monoclinic Rb₃CsAg₂Bi₂ (space group Pm) / optB88-vdW / hole effective mass (harmonic mean over directions) 2.178 mₑ
ScFeC2 (space group Amm2), +1.6% biaxial strain in the (001) plane / DFT (r2SCAN) (remark: doubtful) / average volume per atom 10.8 A^3/atom
monoclinic TiS₃ (titanium trisulfide) (space group P2₁/m) / SCAN+rVV10 / average volume per atom 18.5 A^3/atom [experiment: volume = 18.12 Å³/atom (293 K, diffraction)]
MgSn5Se6 (space group C2/m) / hybrid DFT (HSE06) / average volume per atom 26.4 A^3/atom
triclinic NiPtAl₁₂ (space group P1̄) / DFT (PBEsol) / average volume per atom 15.2 A^3/atom
trigonal RhSeBr (space group P3m1) / RPA@r²SCAN / enthalpy of formation -0.56 eV atom⁻¹
Zr8OsRu (space group P-1), -1.6% uniaxial strain along [001] / DFT (PBEsol) / density of states within about 0.2 eV of the Fermi energy 1.034 states/eV per atom / energy difference ΔE with respect to the unstrained lattice 2.845 meV per atom / uniaxial stress σ (positive in tension) -2.956 GPa
hexagonal Ni₇Ge (space group P6̄m2) / DFT (LDA) / density of states within about 0.2 eV of the Fermi energy 1.546 states/eV per atom / spin polarization near the Fermi level -52.80 % / largest local spin magnetic moment μ_spin 0.461 Bohr magnetons / magnetocrystalline anisotropy per atom (positive favours an easy axis over an easy plane) 0.003 meV per atom / magnetocrystalline anisotropy energy density (positive for an easy axis) 0.051 MJ/m³ / orbital moment m_orb of the most strongly magnetic element 0.023 Bohr magnetons